According to PBE0, GaN4Sc3 [P4/mmm] has a theoretical E_g^dir of 1.989 eV. According to GW (G₀W₀@PBE), silica (SiO2) [Pna2_1] has a theoretical E_g^dir of 8.848 eV. In the lab, SiO2 (P42/mnm) shows an optical gap of 8.75 eV (single crystal, 290 K, optical absorption threshold). At the HSE06+D3(BJ) level, AlB2N3 [Cmc2_1] (+2.4% shear strain between [010] and [001]) shows a theoretical E_g^dir of 5.775 eV. At the GGA-PBEsol level, Al4InN5 [Immm] shows a theoretical E_g^dir of 3.192 eV. When Al0.8In0.2N (alloy, P63mc) is measured, the band gap is 4.24 eV (film, along c, 300 K, spectroscopic ellipsometry). At the PBE+D3 level, AlBNP [P-6m2] (-2% biaxial strain in the (0001) plane) shows a theoretical E_g^dir of 0.536 eV. According to PBE+D4, an atomically thin sheet of Br4HgZn (+2.4% biaxial strain in its plane) has a theoretical E_g^dir of 2.032 eV. At the GFN1-xTB (tight binding) level, Ge3Si [P3m1] (-1.5% uniaxial strain along [0001], other dimensions held) (remark: doubtful: the gap is so narrow that the bands may be crossed or inverted) shows a theoretical E_g^dir of 0.374 eV. At the HSE06@PBE level, AlInSe3 [R-3] shows a theoretical E_g^dir of 1.081 eV.